DFT (PBEsol) gives wurtzite GaP in P6_3mc, #186 a frequency of the lowest Γ-point optical mode (negative values denote imaginary frequencies) of 74.39 cm-1.

DFT (PBEsol) predicts that RhAsO4 in Cmmm, #65 has a mass density of 6.719 g/cm³, a mean distance to the closest neighbouring atom of 1.882 angstrom, an a-axis lattice constant of 6.215 angstrom, a b of 6.380 angstrom, a c lattice constant of 3.014 angstrom and a mean bond length between the As site and its 6 nearest neighbours of 1.887 angstrom.

HSEsol+SOC gives InSbGeTe4 in R3m (-2% biaxial strain in the (0001) plane) (remark: doubtful: the gap is so narrow that the bands may be crossed or inverted) a computed electronic band gap of 0.05 eV.

DFT (PBEsol) predicts that MnFeZnAl3 in I4/mmm has a B_0 of 138 GPa.

vdW-DF3-opt2 predicts that Cd4S2SeTe in I-42m, #121 has a hole effective mass (harmonic mean over directions) of 0.153 m_e.

MACE-MPA-0 (machine-learned potential) predicts that Nb4B2SnTe in P-6m2, #187 has a G_VRH of 85.04 GPa, an E_Hill of 218.6 GPa, an elastic stiffness constant C11 of 246.0 GPa, an elastic stiffness constant C12 of 89.43 GPa, an elastic stiffness constant C13 of 141.5 GPa and an elastic stiffness constant C33 of 333.0 GPa.

hybrid DFT (HSE06) predicts that Ba4SrAu2S7O in Cm, #8 (-1.5% biaxial strain in the (100) plane) has an a-axis lattice constant of 12.78 angstrom, a b of 9.507 angstrom, a c lattice constant of 7.991 angstrom, a mass density of 5.388 g/cm³, a mean distance to the closest neighbouring atom of 2.499 angstrom and a minimum first-shell distance around Ba of 2.587 angstrom.

DFT (r2SCAN) predicts that Cd5SSe3Te in R3m, #160 (+2.4% uniaxial strain along [11-20], other dimensions held) (remark: without LO-TO splitting) has an ω_max(Γ) of 268 cm-1.

TM gives PdAl2 in Fm-3m, #225 an electronic density of states near the Fermi level (within about 0.4 eV) of 0.410 states/eV per atom.

DFT (PBEsol) gives ordered Mg0.25Zn0.75Te in P-43m, #215 (-3% biaxial strain in the (110) plane) (remark: doubtful) an ε(0) of 10.4.

TASK predicts that Rb2HgSiSe4 in I-42m has a hole effective mass (harmonic mean over directions) of 1.626 m_e.

hybrid DFT (HSE06) predicts that InMnP in P4/nmm (on the lattice of MgMnP) has a magnetic moment of 1.23 μ_B/atom.

vdW-DF2 gives Sn2Hg2STe2Se in Pm (remark: doubtful: it relaxed to a cell whose proportions differ from the given one's by over 8%) an electronic density of states near the Fermi level (within about 0.2 eV) of 0.439 states/eV per atom.

SevenNet-0 (machine-learned potential) predicts that Na3AuO in Pm-3m, #221 has a frequency of the lowest Γ-point optical mode (negative values denote imaginary frequencies) of 87.08 cm-1.

DFT (r2SCAN) predicts that NaLi2SbBr6 in R-3 has a frequency of the lowest Γ-point optical mode (negative values denote imaginary frequencies) of 51.46 cm-1, a mean electronic dielectric constant ε_∞ of 3.663, a mean long-wavelength refractive index of 1.914 and a Δn (n_e − n_o) of -0.190.

hybrid DFT (HSE06) gives Mg3ZrTi2N6 in C2/m, #12 a highest Gamma-point phonon wavenumber of the calculated cell of 709.7 cm-1 and a mixing energy relative to MgTiN2 and MgZrN2 in the R-3m structure of 24.65 meV atom⁻¹.

r²SCAN+rVV10 predicts that TiNb2C2 in Immm, #71 has an electronic density of states near the Fermi level (within about 0.2 eV) of 0.451 states/eV per atom.

DFT (r2SCAN) gives LaRu2Si2N in I4/mmm (-1.5% uniaxial strain along [110]) an electronic density of states near the Fermi level (within about 0.2 eV) of 0.260 states/eV per atom, a total energy per atom referenced to zero strain of 2.296 meV atom⁻¹ and a uniaxial tensile stress (negative in compression) of -2.970 GPa.

DFT (r2SCAN) gives CdSc2ZrO in P4/mmm, #123 (on the lattice of MgSc2ZrO) an electronic density of states near the Fermi level (within about 0.2 eV) of 0.577 states/eV per atom, a polarization-averaged intraband plasma energy of 3.451 eV, an ab-plane unscreened plasma frequency of 3.148 eV, an intraband plasma frequency ω_p (E ∥ c) of 3.988 eV, a direction-averaged resistivity scaling figure of merit (ρ_0λ) of 16.19 10⁻¹⁶ Ω m² and a basal-plane ρλ of 18.57 10⁻¹⁶ Ω m².

DFT (r2SCAN) gives Nb6Pt3CuNi2 in C2/m, #12 (at 5 GPa) an a-axis lattice constant of 9.698 angstrom, a b of 5.461 angstrom, a c lattice constant of 6.778 angstrom, a mass density of 12.25 g/cm³, a mean distance to the closest neighbouring atom of 2.722 angstrom and a minimum first-shell distance around Ni of 2.716 angstrom.

r²SCAN+rVV10 gives 1T-NbTe2 in P-3m1, #164 (+2.25% uniaxial strain along [11-20]) a volume per atom of 27.4 Å3/atom. Experiment gives unstrained NbTe2 (C2/m) a volume of 26.20 Å³/atom (diffraction).

DFT (r2SCAN) gives BeCdSSe in Pmc21 (remark: without LO-TO splitting) an ω_max(Γ) of 569 cm-1.

DFT (r2SCAN) predicts that Mg2CuGaSe4 in I-42m, #121 (on the lattice of Mg2CuGaS4) has a mean distance to the closest neighbouring atom of 2.347 angstrom and a mean bond length between the Se site and its 4 nearest neighbours of 2.373 angstrom.

hybrid DFT (HSE06) predicts that LiRu2Si in Fm-3m, #225 (on the lattice of LiCo2Si) (remark: without LO-TO splitting) has an ω_max(Γ) of 657 cm-1.